First-principles data

crystal & space group & case & method & remark & result & measured \\
\hline
(110)-oriented Au₄Ti surface & I4/m, no. 87 & 13.7 Å thin film & r2SCAN meta-GGA & - & density of states within about 0.2 eV of the Fermi level 0.497 states/eV per atom & - \\
(001)-oriented Ti₄ZnAs₄Se surface & I4/mmm, no. 139 & 5.1 Å thin film & DFT (PBEsol) & - & density of states within about 0.2 eV of the Fermi level 1.063 states/eV per atom & - \\
(11-20)-oriented Mn₂CaP₂ surface & P-3m1, no. 164 & 5.6 Å thin film & DFT (PBE) & - & density of states within about 0.2 eV of the Fermi level 0.608 states/eV per atom; spin polarisation near the Fermi level -24.33 %; largest spin moment on one atom 2.776 μB & - \\
BaCr2As2 & I4/mmm & - & DFT-LDA & not the ground state & density of states within about 0.2 eV of the Fermi level 0.804 states/eV per atom; spin polarisation near the Fermi level -15.38 %; largest spin moment on one atom 2.008 μB & ordered moment = 1.88 μB (ThCr2Si2 type tetragonal, for Cr, 2 K, powder neutron diffraction) \\